First-principles data

When a (1 0 0) slab of orthorhombic ruthenium diboride [Pmmn] (5.7 Å film) is calculated with PET-MAD-S 1.6 (machine-learned potential), the surface energy is 2.9 J/m2. We ran HSE06@PBE on a neutral oxygen vacancy ($\mathrm{V_{O}}$) (next to 3 Al and 1 Mg) in orthorhombic magnesium aluminum oxide [Imma] (28-atom cell) and found that its calculated widest gap near the Fermi level is 3.328 eV and its calculated gap between filled and empty levels is 3.328 eV. When monoclinic Nb$_3$Ni$_8$ [C2/m] is calculated with PBEsol, the density of states within about 0.4 eV of the Fermi level is 0.603 states/eV per atom. We ran SevenNet-l3i5 (machine-learned potential) on TiMoIr3Co3 [Pm] and found that its bulk modulus is 250 GPa. We ran EAM (force field) on orthorhombic Fe$_2$CoNi$_2$ [Imm2] and found that its elastic Debye temperature is 371.6 K. When a (10-10) film of AlAs (about 14 Å thick, with Sb for the outermost As) is calculated with HSE06@PBE, the calculated smallest direct gap is 1.464 eV. We ran PBEsol on the (100) surface of SrCu2Sb2 [P4/nmm] (6.8 Å film) (remark: doubtful) and found that its density of states within about 0.2 eV of the Fermi level is 0.402 states/eV per atom. We ran r2SCAN on a gallium dopant on an aluminum site ($\mathrm{Ga_{Al}}$) (site 1 of 2) in tetragonal cadmium thioaluminate [I$\bar{4}$] (1 in 10) and found that its calculated widest gap near the Fermi level is 3.640 eV and its calculated gap between filled and empty levels is 3.640 eV. Experiment gives undoped CdAl2S4 (tetragonal, I-4) a band gap of 4.2 eV (approximate). We ran PBE on cubic barium metal [Im$\bar{3}$m] and found that its volume is 63 Å³/atom. As measured, it has a volume of 62.50 Å³/atom (5 K, diffraction). We ran r2SCAN on a (0 0 1) slab of orthorhombic WTiIr$_2$O$_8$ [Immm] (9.8 Å film) and found that its surface energy is 1.0 J/m2. When GeSi7 [Pm] is calculated with HSE06@PBE, the calculated widest gap near the Fermi level is 0.841 eV and the calculated gap between filled and empty levels is 0.841 eV. When an ultrathin sheet of Ge$_4$Se$_3$S is calculated with PBE (remark: doubtful: it includes the strain energy of another functional's geometry), the energy of mixing from GeSe and GeS as such sheets is 2.253 meV/atom.